Calculated properties

DFT (PBEsol) predicts that a neutral magnesium monovacancy in Cr2MgO4 (Fd-3m, no. 227) (28-atom cell) (remark: not the ground state) has a calculated widest DOS gap near the Fermi level EF of 0.383 eV and a calculated energy of the lowest unoccupied state relative to the highest occupied state of 0.000 eV. When Cr2MgO4 (Fd-3m) is measured, the band gap is 3.47 eV (nanostructure, UV-vis absorbance).